Calculated properties

| Crystal | Symmetry | System | Method | Result | measured |
|---|---|---|---|---|---|
| silver aluminum disulfide | P3m1 | - | B3LYP | atomic volume 19 Å³/atom | volume = 18.14 Å³/atom (diffraction) |
| CaOF | C2/m | - | LDA | atomic volume 12 Å³/atom | - |
| Ni₄Pt₃ | Imm2 | - | PET-OMat-S (machine-learned potential) | compression modulus 214 GPa | - |
| PdAu₂In | P3m1 | -2.25% uniaxial strain along [11-20] | rSCAN | computed E_g 0.0 eV | - |
| LaInBi₂ | P6/mmm | - | MACE-MPA-0 (machine-learned potential) | VRH shear modulus G 15.62 GPa; Hill-averaged Young's modulus 42.02 GPa; C11 61.64 GPa; C12 35.54 GPa; C13 33.33 GPa; C33 80.31 GPa | - |
| TiZr₃S₄Se₄ | P3m1 | +0.5% uniaxial strain along [1-100] | rev-vdW-DF2 | strain energy per atom 0.177 meV per atom; uniaxial stress σ (positive in tension) 0.577 GPa | - |
| Ni3Sn2Bi | Cmcm | - | GGA-PBEsol | DOS within ~0.4 eV of E_F 0.509 states/eV per atom | - |
| Sc₂Mn₂CSi₂ | C2/m | no spin | GGA-PBEsol | DOS within ~0.2 eV of E_F 0.816 states/eV per atom; energy relative to the FM-initialized state 17.27 meV per Mn atom | - |
| VAu₂ | Cmcm | - | GGA-PBEsol | atomic volume 16 Å³/atom | volume = 15.93 Å³/atom (diffraction) |
| C₆H₇NSe₃ | P2₁/m | - | rVV10 | conduction-band effective mass 1.70 m0 | - |
| CsEuTe₂ | P6₃/mmc | -1.2% uniaxial strain along [0001] | v2-sregTM | net spin moment 1.5 μ_B/atom | - |
| InSbSe₂Te | P3m1 | - | HSE12 | computed minimum direct band gap 0.997 eV | - |